Sc₄AlGaN₆ in C2/m, (010) surface plane, 13.8 Å film by SevenNet-l3i5 (machine-learned potential) → surface energy per unit area 2.14 J/m²
VTiSi₂ in Cmmm by DFT-LDA (remark: doubtful: the k-mesh, or the interpolation on it, may be too coarse) → electronic DOS in a window of about ±0.2 eV centered on the Fermi energy 0.647 states/eV per atom
epsilon-Ag₃Sn in Pmmn by PBE+D3(BJ) → electronic DOS in a window of about ±0.2 eV centered on the Fermi energy 0.277 states/eV per atom
RbSn₂AsBr₂ in P6̄m2, selenium replacing bromine (SeBr), 1 in 8 by DFT-LDA (remark: doubtful) → total magnetic moment per cell 0.001 μB, maximum site-projected spin moment 0.000 μB
LaIr₂Si₂ in I4/mmm, (100) surface plane, 6.2 Å film by r²SCAN → theoretical band gap 0.00 eV; vs expt.: bulk LaIr2Si2 (P4/nmm): band gap = 0 eV (a metal, no gap)
AgBiOCl₂ in Cmcm, 2D sheet, 2 layers by r2SCAN+D3(BJ) (remark: doubtful: the cells may differ in a second way, such as a distortion that only some of them made, so their differences needn't come from the stated change) → E_vac − E_VBM 5.29 eV
AlN, (001) film, about 8 Å thick by HSE06@PBE → E_vac − E_VBM 5.65 eV
Mo2Te3S in Cm, sheet, 1 layer by r2SCAN+rVV10 (remark: doubtful) → E_vac − E_VBM 5.43 eV